Computed values

Task: estimate the DFT-r2SCAN result for Ga5Al2As4P3 [R3m].
Answer: D$_{calc}$ 4.347 g/cc, avg. NN distance r$_{NN}$ 2.398 Å, lattice parameter a 3.945 Å, c 67.62 Å and P-site bond length averaged over the 4 nearest neighbours 2.390 Å

Q: What does DFT-HSE06 give for Mn6PtAl [Pm-3] (remark: doubtful: it includes the strain energy of another functional's geometry)?
A: The heat of formation is 0.0 eV per atom.

Task: estimate the DFT-PBEsol result for dizirconium silicide (Zr$_{2}$Si) [I4/mcm, tetragonal] (+1.2% strain applied along the [110] axis).
Answer: V/N 19 Å³/atom
Experiment gives unstrained Zr2Si (I4/mcm) a volume of 19.39 Å³/atom (diffraction).

Q: What does SevenNet-0 (machine-learned potential) give for AlNbRu4Co2 [Pmm2] (remark: doubtful: it relaxed to a cell whose proportions differ from the given one's by over 8%; without LO-TO splitting)?
A: The highest phonon wavenumber at q = 0 (without LO–TO splitting) is 297 cm^-1.

Task: estimate the DFT-HSE06 result for CuFe$_{7}$ [Fm$\bar{3}$m, cubic].
Answer: heat of formation 0.1 eV per atom

Q: What does r²SCAN-L give for WCu2Zn [P4/mmm]?
A: The electronic density of states near the Fermi level (within about 0.2 eV) is 0.360 states/eV per atom.

Q: What does DFT-HSE06 give for 9R-zinc(II) sulfide?
A: The theoretical band gap is 3.3 eV.
Measurements on ZnS (sphalerite, F-43m) find a band gap of 3.7 eV (0 K).

Task: estimate the r²SCAN-L result for CsB$_{3}$S$_{5}$ [P1, triclinic] (remark: doubtful).
Answer: hole effective mass m$_{h}$* harmonically averaged over directions 2.404 m_0

Task: estimate the DFT (LDA) result for Heusler AlCo$_{2}$Nb.
Answer: electronic density of states near the Fermi level (within about 0.2 eV) 0.822 states/eV per atom, ⟨v$_{F}$⟩ 2.242 10⁵ m/s, spin polarisation in the vicinity of the Fermi level 2.51 % and largest local magnetic moment (spin contribution) 0.723 μB
As measured, it has an ordered moment of 0.67 μB (for Co).

Task: estimate the DFT-HSE06 result for SrPtH4 [Immm] (+2.25% shear strain between [001] and [100]).
Answer: effective mass of electrons 0.30 m_0

Task: estimate the HISS result for Ga$_{2}$ScY$_{3}$Se$_{6}$ [Cm, monoclinic] (biaxially strained by -0.8% in the (100) plane).
Answer: theoretical band gap 0.0 eV

Q: What does SCAN give for Y2TaNbPb2 [P-4m2]?
A: The heat of formation is -0.4 eV per atom.

Task: estimate the DFT (LDA) result for In$_{2}$Cu$_{5}$ [Cccm, orthorhombic] (remark: doubtful: it includes the strain energy of another functional's geometry).
Answer: heat of formation 0.0 eV per atom

Task: estimate the MACE-MPA-0 (machine-learned potential) result for MgMn4S4Te [I-4m2].
Answer: minimum optical phonon frequency ω$_{min}$ at the Γ point (imaginary modes negative) 41.52 cm^-1

Task: estimate the DFT (LDA) result for spinel nickel orthogermanate.
Answer: largest local magnetic moment (spin contribution) 1.518 μB
In the lab, it shows an ordered moment of 2.2 μB (spinel, for Ni, neutron diffraction).

Task: estimate the DFT-PBEsol result for Zn$_{3}$Mg$_{3}$Se$_{4}$Te$_{2}$ [P3m1, trigonal].
Answer: D$_{calc}$ 4.428 g/cc, avg. NN distance r$_{NN}$ 2.528 Å, lattice parameter a 4.194 Å, c 20.68 Å and Zn-site bond length averaged over the 4 nearest neighbours 2.538 Å